First-principles data

| Crystal | Space group | System | Theory | Remark | Result | lab value |
|---|---|---|---|---|---|---|
| Ca2Sn3Zn | P1 | - | r2SCAN meta-GGA | - | volume 26.1 Å3/atom | - |
| AsSeCl | P3m1 | - | HSE06+D3(BJ) | - | calculated min. direct gap 1.680 eV; m_h* (harmonic average over directions) 0.846 m0 | - |
| zircon-type CaCrO4 | - | - | GGA-PBEsol | - | polycrystalline shear modulus in the Voigt-Reuss-Hill approximation 29.45 GPa; modulus of elasticity (Hill average) 78.44 GPa; C11 143.9 GPa; C12 23.26 GPa; C13 47.61 GPa | - |
| SnPb2CGe2 | I-4m2 | +1.8% shear strain between [001] and [110] | MACE-MPA-0 (machine-learned potential) | - | strain energy E_s 0.708 meV per atom; shear stress τ 0.481 GPa | - |
| wolframite-type MgMoO4 | - | -3.6% biaxial strain in the (001) plane | PET-OMat-S (machine-learned potential) | - | volume 10.7 Å3/atom | unstrained MgMoO4 (C2/m): volume 13.23 Å³/atom (293 K, diffraction) |
| CuNb2O6 | P-1 | - | PBEsol+SOC | not the ground state | net magnetic moment μ 0.11 μB per atom | - |
| Cs3ClBr2 | P-3m1 | - | r2SCAN meta-GGA | without LO-TO splitting | top zone-centre optical mode 123 1/cm | - |
| VWRhAu | Pmmm | - | MACE-MPA-0 (machine-learned potential) | - | E_f 0.02 eV/atom | - |
| Li6PO5I | F-43m | - | r2SCAN+D4 | - | electron effective mass 0.52 m0 | - |
| Ge4As7N | R3 | - | vdW-DF2 | - | density of states N(E) averaged over approximately E_F ± 0.4 eV 0.605 states/eV per atom | - |
| Hg7Se6Te | R3m | at 2 GPa | r2SCAN meta-GGA | - | lowest zone-center optical phonon frequency (negative if imaginary) 10.64 1/cm | - |
| Cs2CaMgI2Br4 | I4/mmm | - | GGA-PBEsol | - | calculated min. direct gap 3.529 eV | - |
| GaB3N3P | R3m | - | GFN1-xTB (tight binding) | without LO-TO splitting | top zone-centre optical mode 1079 1/cm | - |
| TaAsO5 | P4/n | - | GGA-PBEsol | - | direction-averaged optical dielectric constant 4.446; mean long-wavelength refractive index 2.108 | - |
| Y2SeS2 | C2/m | - | GGA-PBEsol | - | direction-averaged optical dielectric constant 6.742; mean long-wavelength refractive index 2.596 | - |
| LaTi2Ni | P4/mmm | - | GGA-PBEsol | - | C33 122.0 GPa; C44 36.24 GPa; intraband plasma frequency ω_p (isotropic average) 3.869 eV; ħω_p,ab 4.045 eV; unscreened plasma frequency along c 3.492 eV; ⟨ρλ⟩ (orientational average) 10.78 10⁻¹⁶ Ω m² | - |